| crystal | symmetry | system | theory | remark | atomic volume [Å³ per atom] | experimental value |
|---|---|---|---|---|---|---|
| LaPt4Al3 | R-3m | +2.25% biaxial strain in the (11-20) plane | PET-OMat-S (machine-learned potential) | - | 18.4 | - |
| RuPrSi | P4/nmm, tetragonal | - | PBEsol | doubtful: a missing or small moment may come from starting with too little spin, or none | 18.7 | volume 20.15 Å³/atom (diffraction) |
| Sc2SbAsO6 | R3m | -0.8% biaxial strain in the (10-10) plane | HSE06 | - | 14.6 | - |
| LAO | Imma, orthorhombic | - | rSCAN | - | 10.8 | LaAlO3 (Pm-3m): volume 11.11 Å³/atom (diffraction) |
| Ir3NbSi4 | R3, rhombohedral | - | MACE-MPA-0 (machine-learned potential) | - | 13.8 | - |
| CrNb6 | C2/m, monoclinic | uniaxial [100] strain of -0.5% | PBEsol | - | 16.6 | - |
| GaPOS3 | P1 | - | r2SCAN | - | 21.1 | - |
| Ba2NF | R-3m, rhombohedral | (0001) plane strained biaxially by +2.4% | r2SCAN+D4 | - | 23.3 | - |
| GaAl2N3 | P4/nmm | +2.4% biaxial strain in the (110) plane | BLYP | - | 9.4 | - |
| NBrCl | P-1, triclinic | - | rVV10 | - | 26.5 | - |
| MgCa | Pm-3m, cubic | - | BLYP | - | 31.6 | - |
| AgTaCl6 | R-3 | +1.5% biaxial strain in the (0001) plane | PET-OMAD-S+D3(BJ) (machine-learned potential) | - | 23.1 | - |
| WSnCu6SeS7 | R3m, rhombohedral | - | r2SCAN | - | 20.2 | - |
| Mg4K2Cs2SbAs3 | I4mm, tetragonal | (001) plane strained biaxially by -0.75% | r2SCAN | - | 30.7 | - |
| Al2CuIr | Fm-3m, cubic | - | MS1 | - | 13.2 | - |
| AuAg2Zn | I4/mmm | - | TM | - | 16.1 | - |
| LiRbCl2 | P4/nmm, tetragonal | uniaxial [001] strain of +2.4% | PET-OMat-S (machine-learned potential) | - | 27.6 | - |
| Ga4Ta3 | Immm, orthorhombic | - | r2SCAN | - | 16.1 | - |
| AlGaIn2P4 | P3m1, trigonal | - | GAM | - | 23.4 | - |
| titanium nitride | P-62m, hexagonal | - | GFN1-xTB (tight binding) | - | 9.8 | TiN (Fm-3m): volume 9.51 Å³/atom (diffraction) |
| fluorine | R-3m, rhombohedral | - | BLYP+D3 | - | 14.6 | - |
| Al3Ir3TiHf2Mg3 | Imm2, orthorhombic | (001) plane strained biaxially by +0.75% | r2SCAN | - | 16.0 | - |
| GaIn4AsSb4 | Imm2, orthorhombic | - | optPBE-vdW | - | 34.2 | - |
| Ru2HfGe2 | I4/mmm | - | mBEEF | - | 16.0 | - |
| rhodium vanadate | I4_1md, tetragonal | - | PBEsol | - | 10.0 | - |
| Ni5SiAs | P4/mmm, tetragonal | - | optB86b-vdW | - | 11.8 | - |
| Al3Ga2P3As2 | R3m, rhombohedral | - | r2SCAN+rVV10 | - | 21.2 | - |
| Na2RbH3 | Immm, orthorhombic | uniaxial [001] strain of +0.75% | PET-MAD-S 1.6 (machine-learned potential) | - | 18.0 | - |
| beta-GaS | P63/mmc | -2.25% uniaxial strain along [0001] | LDA | - | 20.3 | unstrained GaS (P63/mmc): volume 21.57 Å³/atom (diffraction) |
| BiLaO4 | C2/c, monoclinic | - | r2SCAN | - | 14.9 | - |
| In2Al2N3As | Pmm2 | - | PBEsol | - | 15.3 | - |
| PtLi2H4 | I4/mmm, tetragonal | - | HSE06 | - | 9.4 | - |